Computed values

formula, space group, case, functional, remark, result, observed
cubic CuAg, Fd-3m, -, rSCAN, -, computed band gap 0.0 eV, -
triclinic Ba3Ca5Cd2, P1, -, MACE-MPA-0 (machine-learned potential), -, transverse speed of sound in a polycrystal 1.665 km/s; elastic Debye temperature 157.8 K, -
cubic Gd3ScS, Pm-3m, -, HSE06, -, volume 31 Å³ per atom, -
NaCd2InBr6, R3, -, HSE06, -, formation energy -1.1 eV per atom, -
monoclinic CsAsF4, C2, -, SevenNet-l3i5+D3(BJ) (machine-learned potential), -, volume 21 Å³ per atom, CsAsF4 (P21): volume = 21.10 Å³/atom (diffraction)
Mg4Zn2S4TeSe, Cm, -, HSE06, -, volume 24 Å³ per atom, -
tetragonal YLuHgO2, I4mm, -, MACE-MPA-0 (machine-learned potential), doubtful: it relaxed to a cell whose proportions differ from the given one's by over 8%, shear modulus (Hill average) 28.79 GPa; Young's modulus (Hill average) 74.89 GPa; elastic constant C11 121.0 GPa; elastic constant C12 47.43 GPa; elastic constant C13 34.98 GPa; elastic constant C33 94.04 GPa, -
NbW2Mo9, Immm, -, PET-OMAD-S (machine-learned potential), -, transverse speed of sound in a polycrystal 2.821 km/s; elastic Debye temperature 377.6 K, -
monoclinic Ag2Cu3Al2, C2/m, -2% uniaxial strain along [001], vdW-DF, -, volume 15 Å³ per atom, -
tetragonal ScNb2Mg, P4/mmm, -, HISS, -, volume 20 Å³ per atom, -
tetragonal Ba4CuZn, P4/mmm, on the lattice of Ba4AgZn, HSE06, -, density of states within about 0.2 eV of the Fermi level 1.072 states/eV per atom, -
rhombohedral GaAlO3, R32, -, PBEsol, -, lowest optical phonon at the zone centre (negative if imaginary) 191.2 cm⁻¹; mean lattice thermal conductivity at 300 K 14.07 W/(m K); lattice thermal conductivity across the c axis at 300 K 13.47 W/(m K); lattice thermal conductivity along the c axis at 300 K 15.26 W/(m K); mean lattice thermal conductivity at 300 K with a single isotope of each element 14.17 W/(m K), -
tetragonal Lu2Zn2AsSbO2, P4mm, -, PET-MAD-S 1.6 (machine-learned potential), without LO-TO splitting, highest zone-center phonon frequency 521 cm⁻¹, -
orthorhombic perovskite KNbO3, -, -, HISS, -, computed band gap 4.1 eV, -
rhombohedral Ba4CaSe5, R-3m, -, MACE-MPA-0 (machine-learned potential), -, formation energy -2.0 eV per atom, -
trigonal Pb5HgSe3Te3, P3m1, -, r2SCAN, -, mean electron effective mass 0.20 electron masses, -
Ta2WTi, Fm-3m, -, LDA+SOC, doubtful, mean Fermi velocity 4.682 10⁵ m/s, -
tetragonal Ga2PN, P4/mmm, +1.2% biaxial strain in the (001) plane, HSE06, without LO-TO splitting, highest zone-center phonon frequency 401 cm⁻¹, -
trigonal CsCaSbBr6, P312, -, PBEsol, -, volume 41 Å³ per atom, -
cubic CaMg2La, Fm-3m, -, HSE06, -, formation energy -0.1 eV per atom, -
rhombohedral Ga3B2Sb5, R3m, -, PBEsol, -, lowest optical phonon at the zone centre (negative if imaginary) 34.83 cm⁻¹; mean lattice thermal conductivity at 300 K 16.11 W/(m K); lattice thermal conductivity across the c axis at 300 K 18.66 W/(m K); mean lattice thermal conductivity at 300 K with a single isotope of each element 16.66 W/(m K), -
orthorhombic ScAgSiSn, Pmmm, -, HSE06, -, transverse speed of sound in a polycrystal 2.138 km/s; elastic Debye temperature 267.1 K, -
rhombohedral In2Ga3P4Sb, R3m, +0.8% biaxial strain in the (0001) plane, r2SCAN, -, "energy relative to the unstrained cell 1.445 meV/atom; mean in-plane stress, positive in tension 1.182 GPa", -
tetragonal MnFeAgAl3, I4/mmm, -, N12, -, volume 13 Å³ per atom, -
Fr2PBr5, I4mm, -, PET-MAD-S 1.6 (machine-learned potential), -, formation energy -1.3 eV per atom, -
rhombohedral Cr2Se3, R-3c, -, PBEsol, -, lowest optical phonon at the zone centre (negative if imaginary) 110.1 cm⁻¹, -
trigonal Ga2Al2P3Sb, P3m1, -, HSE06, -, computed smallest direct gap 0.513 eV; hole mass (harmonic mean over directions) 0.210 m_e; shear modulus (Hill average) 46.19 GPa; Young's modulus (Hill average) 115.7 GPa; elastic constant C11 145.9 GPa; elastic constant C12 49.19 GPa, -
monoclinic TiNbRu4Rh2Al4, C2/m, -, HSE06, -, formation energy -1.0 eV per atom, -
B2In2PAs3, Cm, -, r2SCAN, -, mean distance from In to its 4 nearest neighbours 2.522 Å, -
tetragonal ZrHfGa6, P4/mmm, -, PBEsol, -, bulk modulus 106 GPa, -
zincite (ZnO), -, -0.5% uniaxial strain along [1-100], PBEsol, without LO-TO splitting, highest zone-center phonon frequency 532 cm⁻¹, "unstrained ZnO (P63mc): highest zone-centre phonon = 551.7 cm⁻¹ (single crystal, 10 K, inelastic neutron scattering)"
orthorhombic LaAuInGa2, Imm2, -, BLYP, -, density of states within about 0.2 eV of the Fermi level 0.416 states/eV per atom, -